crystal, symmetry, system, method, remark, result, experiment
Ge2SbGaSe5, "P3m1, No. 156", -, rev-vdW-DF2, -, volume 23.5 Å³/atom, -
Al4NiPd2Co, "I4mm, No. 107", -, SevenNet-l3i5 (machine-learned potential), -, bulk modulus 150 GPa, -
MoSeTe, "P-6m2, No. 187", (0001)-plane biaxial strain: +1%, PBE+D3(BJ), -, lattice constant a 3.412 Å; lattice constant c 13.12 Å; density 7.596 g/cm³; mean distance to the nearest neighbour 2.627 Å; shortest distance from Se to its first shell of neighbours 2.556 Å; longest distance from Se to its first shell of neighbours 2.556 Å, -
MnP-type PdSi, "Pnma, No. 62", -, PET-MAD-S 1.6 (machine-learned potential), -, volume 14.7 Å³/atom, volume = 14.51 Å³/atom (diffraction)
VTaS2Se2, -, "two-dimensional structure, in the unit cell of TaNbS2Se2", WC, doubtful, density of states within about 0.2 eV of the Fermi level 0.498 states/eV per atom, -
Re4S3Se2Te3, "P3m1, No. 156", -, rSCAN, -, density of states within about 0.4 eV of the Fermi level 0.732 states/eV per atom, -
ReCl6, "R-3, No. 148", under 2 GPa, rev-vdW-DF2, -, density of states within about 0.2 eV of the Fermi level 0.607 states/eV per atom; spin polarisation near the Fermi level 54.08 %; largest spin moment on one atom 0.742 μB, -
PdSmCd, "P-62m, No. 189", -, DFT-PBEsol, -, formation energy -0.61 eV/atom, -